Calculated properties

SrIn2Bi, slab model of the (100) surface, about 10 Å thick (on the ordered crystal's own axes), with Al for the outermost In by HISS+SOC => calculated band gap 0.00 eV
YbNi4As2 (space group No. 136), (001) facet, 9.2 Å film by HSE => calculated band gap 0.00 eV; vs expt.: bulk YbNi4As2 (P42/mnm): band gap 0 eV (a metal, no gap)
KCaAs (space group No. 129), (100) facet, 12.7 Å film by GGA-PBEsol => calculated band gap 0.97 eV
Zr3Ni4Si2 (space group No. 189) by HSE => calculated band gap 0.00 eV
Hf5Fe4Pd (space group No. 123), (110) facet, 8.7 Å film by HSE12s => calculated band gap 0.00 eV
Sn2PtSe6 (space group No. 162), 2D sheet, 4 layers by r2SCAN+rVV10+SOC => calculated band gap 1.28 eV
MgSiPAs, slab model of the (010) surface, about 8 Å thick ({110} on the underlying tetragonal axes), with Sb for the outermost As by mBEEF => calculated band gap 1.13 eV
rock-salt PbPo by r2SCAN+rVV10 => calculated band gap 0.57 eV
Ag2SiSeTe2 (space group Cmc21) by vdW-DF3-opt1 => calculated band gap 0.27 eV
Ta2Mn (space group I4/mmm), (001) surface, 9.7 Å film by HSE => calculated band gap 0.00 eV
AgAlTe2 (space group No. 31), (100) facet, 8.8 Å film by r²SCAN => calculated band gap 1.72 eV; vs expt.: bulk AgAlTe2 (I-42d): band gap 2.3 eV
ZrSeTe (space group No. 8), 2D sheet, 2 layers by SG4 => calculated band gap 0.00 eV